When K₂Tl₃InBr₆ (space group C2, no. 5) is calculated with DFT-PBEsol, the polycrystalline transverse sound velocity is 1.202 km/s and the elastic-constant Debye temperature TD is 122.5 K.
When In₂ZnGeN₄ (space group Pm, no. 6) (constrained to the In₂ZnSnN₄ lattice) is calculated with DFT-r2SCAN (remark: without LO-TO splitting), the top zone-centre optical mode is 646 cm-1.
We ran DFT (LDA) on SrGe (strontium monogermanide) (space group P2₁/m, no. 11) and found that its V/N is 27 Å^3/atom. In the lab, SrGe (Cmcm) shows a volume of 28.46 Å³/atom (diffraction).
When Sn₂PbSi (space group I4̄2d, no. 122) ([110] axis strained by +2%, remaining dimensions unchanged) is calculated with DFT-r2SCAN, the nearest-neighbor distance averaged over all atoms is 2.706 angstrom, the minimum first-shell distance around Sn is 2.635 angstrom and the first-shell Sn bond distance (max.) is 2.933 angstrom.
We ran DFT-r2SCAN on ZrV₂S₃Se₃ (space group P3m1, no. 156) and found that its density of electronic states g(E) within roughly 0.2 eV on either side of the Fermi level is 0.366 states/eV per atom, its DOS spin polarization near EF is 81.46 % and its highest spin moment of any atom is 1.356 μB.
When TaRuNiCu (space group P1̄, no. 2) is calculated with SevenNet-0 (machine-learned potential) (remark: doubtful: it relaxed to a cell whose proportions differ from the given one's by over 8%), the V/N is 14 Å^3/atom.
We ran PET-OMAD-S (machine-learned potential) on Ta2TiSi2C5 (space group P3m1) and found that its GH is 82.69 GPa, its Hill-averaged Young's modulus is 217.6 GPa, its single-crystal elastic constant C11 is 329.2 GPa, its single-crystal elastic constant C12 is 117.4 GPa, its single-crystal elastic constant C13 is 127.9 GPa and its single-crystal elastic constant C33 is 372.8 GPa.
When Al₅N₂As₂Sb (space group R3m, no. 160) is calculated with optB86b-vdW (remark: doubtful), the density of electronic states g(E) within roughly 0.2 eV on either side of the Fermi level is 0.105 states/eV per atom.